PBE+D3(BJ) gives a neutral vacant S site in MoTaS2Te2 in P-6m2, no. 187 (24-atom supercell, elemental reference states) a formation energy E_f of 3.40 eV. WC predicts that wurtzite gallium phosphide in P6_3mc, no. 186 (remark: doubtful: it includes the strain energy of another functional's geometry) has a ΔEf of -0.38 eV per atom. As measured, GaP (zincblende, F-43m) has a formation enthalpy of -102.5 kJ/mol (300 K). PBEsol gives neutral Si on the C site (site 1 of 3) in C3Si3N8 in Pm, no. 6 (supercell size: 42 atoms) a mean radial shift ⟨Δr⟩ of the defect's first neighbours (negative if inward) of 0.189 Å and a max. displacement of host atoms of 0.205 Å. PBE+D3(BJ) predicts that a sheet of 2H-TaS2 in P63/mmc (4 layers) has an electron work function of 5.93 eV. In experiments on TaS2 (P63/mmc), the work function is 5.6 eV.